Computed values

orthorhombic AuNaS (No. 63) by HSE06 => calculated band gap 2.99 eV
trigonal YFe$_{2}$O$_{6}$ (No. 162) by WC (remark: doubtful: the gap is so narrow that the bands may be crossed or inverted) => calculated band gap 0.05 eV
orthorhombic LaSO (No. 64) by WC => calculated band gap 1.36 eV; vs observed: band gap 2.56 eV (powder, diffuse reflectance)
orthorhombic ordered RbTa$_{0.5}$Nb$_{0.5}$O$_{3}$ (No. 44), +3.38% shear strain between [010] and [100] by HSE06 => calculated band gap 3.84 eV
Hf6Co4Si3Ge3 (Amm2) by r²SCAN+rVV10 => calculated band gap 0.00 eV
Cd2Sn2PSb3 (C2), -1.2% biaxial strain in the (001) plane by HSE06 => calculated band gap 0.30 eV
tetragonal manganese telluride (MnTe) (No. 129) by PBEsol+SOC (remark: not the ground state) => calculated band gap 0.00 eV; vs observed: MnTe (P63/mmc): band gap 1.3 eV (approximate)
orthorhombic tin telluride (SnTe) (No. 62), +5.4% shear strain between [010] and [001] by SCAN => calculated band gap 0.16 eV; vs observed: unstrained SnTe (phase not stated): band gap 0.3 eV (4 K, approximate)